Simulation summary

1. Ca2SnO4 (calcium orthostannate) (space group Pbam), niobium dopant on a tin site (Nb_{Sn}), 1 in 4: HSE calculated maximum bandgap in the neighbourhood of the Fermi energy 2.942 eV, calculated gap between the highest occupied and lowest unoccupied levels 1.268 eV, net spin magnetization integrated over the cell 1 Bohr magnetons, maximum spin magnetic moment on a single atom 0.738 Bohr magnetons [measured: undoped Ca2SnO4 (Pbam): band gap 5.05 eV]
2. MgAg2GeTe4 (space group I-42m), neutral antisite magnesium on the germanium sublattice (Mg_{Ge}), 32-atom cell: HISS (remark: doubtful) calculated maximum bandgap in the neighbourhood of the Fermi energy 0.676 eV
3. PNF2 (space group Cmc21), antimony dopant on a phosphorus site (Sb_{P}), 1 in 8: HSE06+D3 calculated maximum bandgap in the neighbourhood of the Fermi energy 4.834 eV, calculated gap between the highest occupied and lowest unoccupied levels 4.834 eV
4. Mg2GeSi2O8 (space group C2/m), neutral antisite germanium on the magnesium sublattice (Ge_{Mg}), 26-atom cell: HSE calculated maximum bandgap in the neighbourhood of the Fermi energy 2.862 eV, calculated gap between the highest occupied and lowest unoccupied levels 2.862 eV
5. CsH2SI (space group P21/m), tellurium dopant on an iodine site (Te_{I}), 1 in 6: PBEsol0 calculated maximum bandgap in the neighbourhood of the Fermi energy 2.282 eV, calculated gap between the highest occupied and lowest unoccupied levels 1.899 eV, net spin magnetization integrated over the cell 1 Bohr magnetons, maximum spin magnetic moment on a single atom 0.571 Bohr magnetons
6. RhBO3 (space group R-3c), Pb substituting for Rh, 1 in 8: HSE calculated maximum bandgap in the neighbourhood of the Fermi energy 1.464 eV, calculated gap between the highest occupied and lowest unoccupied levels 0.000 eV
7. MgZn6Se7 (space group R3m): vdW-DF2 calculated maximum bandgap in the neighbourhood of the Fermi energy 1.169 eV, calculated gap between the highest occupied and lowest unoccupied levels 1.169 eV
8. PtBr2I2 (space group P-1), neutral missing bromine atom (V_{Br}) (site 2 of 2), 30-atom cell: rVV10 (remark: doubtful) calculated maximum bandgap in the neighbourhood of the Fermi energy 0.326 eV
9. Bi2STeCl2 (space group P3m1), antimony dopant on a tellurium site (Sb_{Te}), 11.1% Sb: rVV10 calculated maximum bandgap in the neighbourhood of the Fermi energy 0.701 eV, calculated gap between the highest occupied and lowest unoccupied levels 0.000 eV
10. CdAl2Te4 (cadmium aluminum telluride) (space group P-42m): RS-DDH calculated maximum bandgap in the neighbourhood of the Fermi energy 2.331 eV, calculated gap between the highest occupied and lowest unoccupied levels 2.331 eV
11. ZrSn3S7Se (space group Pm), neutral missing sulfur atom (V_{S}) (site 6 of 7), 36-atom cell: DFT-LDA calculated maximum bandgap in the neighbourhood of the Fermi energy 0.615 eV, calculated gap between the highest occupied and lowest unoccupied levels 0.615 eV
12. HfSnPt2S8 (hafnium tin platinum sulfide) (space group Cm), bismuth dopant on a tin site (Bi_{Sn}), 1 in 4: HSE06+D3(BJ) (remark: doubtful) calculated maximum bandgap in the neighbourhood of the Fermi energy 0.640 eV
13. CsRb4I5 (cesium rubidium iodide) (space group R-3m), strontium dopant on a rubidium site (Sr_{Rb}) (site 2 of 2), 1 in 12: GGA-PBEsol (remark: doubtful: the moment doesn't fit the electron count, so bands are partly filled on this k-mesh) calculated maximum bandgap in the neighbourhood of the Fermi energy 3.531 eV, calculated gap between the highest occupied and lowest unoccupied levels 0.000 eV
14. RbIO2F2 (rubidium difluoroiodate) (space group Pca21), neutral missing fluorine atom (V_{F}) (3-fold site), 24-atom cell: HSE calculated maximum bandgap in the neighbourhood of the Fermi energy 1.785 eV, calculated gap between the highest occupied and lowest unoccupied levels 1.785 eV, net spin magnetization integrated over the cell 1 Bohr magnetons, maximum spin magnetic moment on a single atom 0.145 Bohr magnetons
15. akimotoite (magnesium metasilicate), beryllium dopant on a silicon site (Be_{Si}), 1 in 14: HISS calculated maximum bandgap in the neighbourhood of the Fermi energy 6.226 eV, calculated gap between the highest occupied and lowest unoccupied levels 1.539 eV, net spin magnetization integrated over the cell 2 Bohr magnetons, maximum spin magnetic moment on a single atom 0.550 Bohr magnetons [measured: undoped MgSiO3 (enstatite, Pbca): band gap 8.8 eV (300 K, normal-incidence specular reflectance)]
16. stannite copper zinc germanium sulfide (space group I-42m): HSE calculated maximum bandgap in the neighbourhood of the Fermi energy 1.700 eV, calculated gap between the highest occupied and lowest unoccupied levels 1.700 eV [measured: band gap 2.25 eV (stannite, 300 K, direct)]
17. Mg3Cd3Zn2O8 (magnesium cadmium zinc oxide) (space group Amm2): HSE calculated maximum bandgap in the neighbourhood of the Fermi energy 1.998 eV, calculated gap between the highest occupied and lowest unoccupied levels 1.998 eV
18. Li4Ca2MgSi2N6 (space group C2/m): HSE calculated maximum bandgap in the neighbourhood of the Fermi energy 4.588 eV, calculated gap between the highest occupied and lowest unoccupied levels 4.588 eV
19. La2PoH4 (space group R-3m), neutral missing lanthanum atom (V_{La}), 49-atom cell: HSE calculated maximum bandgap in the neighbourhood of the Fermi energy 1.539 eV, calculated gap between the highest occupied and lowest unoccupied levels 0.000 eV
20. 2H-ScCuO2, germanium dopant on an oxygen site (Ge_{O}), 1 in 16: HSE calculated maximum bandgap in the neighbourhood of the Fermi energy 1.289 eV, calculated gap between the highest occupied and lowest unoccupied levels 0.324 eV [measured: undoped ScCuO2 (phase not stated): optical gap 3.3 eV]
21. BeZn3S4 (beryllium zinc sulfide) (space group I-42m): HSE calculated maximum bandgap in the neighbourhood of the Fermi energy 3.922 eV, calculated gap between the highest occupied and lowest unoccupied levels 3.922 eV
22. Na5Co2S4Br (space group I4mm), neutral missing sodium atom (V_{Na}) (14-fold site), 36-atom cell: GGA-PBEsol calculated maximum bandgap in the neighbourhood of the Fermi energy 0.317 eV, calculated gap between the highest occupied and lowest unoccupied levels 0.000 eV
23. MgCdHg2Te4 (magnesium cadmium mercury telluride) (space group P-42m): GGA-PBEsol calculated maximum bandgap in the neighbourhood of the Fermi energy 0.275 eV, calculated gap between the highest occupied and lowest unoccupied levels 0.275 eV
24. SrHN (space group Cmcm): TASK calculated maximum bandgap in the neighbourhood of the Fermi energy 3.083 eV, calculated gap between the highest occupied and lowest unoccupied levels 3.083 eV
25. CrSbSe3 (space group Pnma): HISS calculated maximum bandgap in the neighbourhood of the Fermi energy 1.534 eV, calculated gap between the highest occupied and lowest unoccupied levels 1.534 eV, maximum spin magnetic moment on a single atom 3.195 Bohr magnetons [measured: band gap 0.7 eV (polycrystal, resistivity against temperature)]
26. monoclinic gallium(III) sulfide: vdW-DF3-opt2 calculated maximum bandgap in the neighbourhood of the Fermi energy 1.591 eV, calculated gap between the highest occupied and lowest unoccupied levels 1.591 eV [measured: band gap 3.2 eV]
27. Cs3HSe2O8 phase III: HSE (remark: doubtful: the cell's symmetry or starting geometry may have kept it from a lower structure) calculated maximum bandgap in the neighbourhood of the Fermi energy 6.104 eV, calculated gap between the highest occupied and lowest unoccupied levels 6.104 eV
28. orthorhombic lead(II) oxide, rhenium dopant on a lead site (Re_{Pb}), 1 in 16: HSE (remark: doubtful) calculated maximum bandgap in the neighbourhood of the Fermi energy 0.790 eV [measured: undoped PbO (orthorhombic, Pbcm): band gap 2.67 eV (300 K, indirect)]
29. zinc-blende ZnS (space group F-43m): DFT-LDA calculated maximum bandgap in the neighbourhood of the Fermi energy 1.911 eV, calculated gap between the highest occupied and lowest unoccupied levels 1.911 eV [measured: band gap 3.7 eV (295 K, optical transmission)]
30. K3CaHP2O8 (space group C2/m): RS-DDH calculated maximum bandgap in the neighbourhood of the Fermi energy 9.030 eV, calculated gap between the highest occupied and lowest unoccupied levels 9.030 eV
31. Rb2LiLuCl6 (rubidium lithium lutetium chloride) (space group Fm-3m): DD-r²SCANH calculated maximum bandgap in the neighbourhood of the Fermi energy 8.693 eV, calculated gap between the highest occupied and lowest unoccupied levels 8.693 eV
32. hexagonal YGaO3 (space group P63cm), sulfur dopant on an oxygen site (S_{O}) (site 3 of 4), 1 in 18: HSE calculated maximum bandgap in the neighbourhood of the Fermi energy 4.014 eV, calculated gap between the highest occupied and lowest unoccupied levels 4.014 eV